Simulation summary

Compound	lab value	Theory	Formation energy [eV atom⁻¹]
szomolnokite (FeSO4·H2O)	formation enthalpy -1243 kJ/mol for FeH2SO5 (298.15 K, compiled experimental value)	DFT (r2SCAN)	-1.4